Calculations on BaPbTi2O6 (I4mm) with HSEsol yield a computed smallest valence-to-conduction band gap at the same k-point of 3.453 eV.
Calculations on BiSBr (Pnma, No. 62) (constrained to the BiSCl lattice) with PBE+D3(BJ) yield a computed smallest valence-to-conduction band gap at the same k-point of 1.940 eV. As measured, BiSBr (Pnma) has a smallest direct gap of 2.25 eV (nanostructure, optical absorption).
Calculations on WO3 (P4/nmm, No. 129) ((110) in-plane biaxial strain of -2%) with TPSS yield a computed smallest valence-to-conduction band gap at the same k-point of 0.551 eV. When unstrained WO3 (P21/c) is measured, the smallest direct gap is 3.5 eV (direct optical gap, photoelectrochemical).
Calculations on ZnSiN2 (R3m, No. 160) ((0001) in-plane biaxial strain of +2.4%) with GW (G0W0@PBE) yield a computed smallest valence-to-conduction band gap at the same k-point of 1.664 eV.
Calculations on GaAlN2 (P3m1, No. 156) with rSCAN yield a computed smallest valence-to-conduction band gap at the same k-point of 3.019 eV.
Calculations on antipolar orthorhombic ZrO2 with HSE06@PBE yield a computed smallest valence-to-conduction band gap at the same k-point of 5.537 eV. Experiment gives ZrO2 (monoclinic, P21/c) a smallest direct gap of 5.3 eV (electron energy loss spectroscopy).
With PBE0, we obtain for Sc3AlN4 (C2/m, No. 12) a computed smallest valence-to-conduction band gap at the same k-point of 3.133 eV.
Calculations on CdZnS2 (P-4m2, No. 115) with HSE yield a computed smallest valence-to-conduction band gap at the same k-point of 2.369 eV.
Calculations on GeSiO3 (R-3, No. 148) with GW (G0W0@PBE) yield a computed smallest valence-to-conduction band gap at the same k-point of 5.366 eV.
Calculations on SnC2O6 (C222, No. 21) with RPBE yield a computed smallest valence-to-conduction band gap at the same k-point of 2.042 eV.
With BLYP, we obtain for ScTaPd2Ge2 (R3m, No. 160) a computed smallest valence-to-conduction band gap at the same k-point of 1.169 eV.
With GGA-PBEsol, we obtain for In2AlGaN4 (Cm, No. 8) ((100) in-plane biaxial strain of +0.5%) a computed smallest valence-to-conduction band gap at the same k-point of 0.783 eV.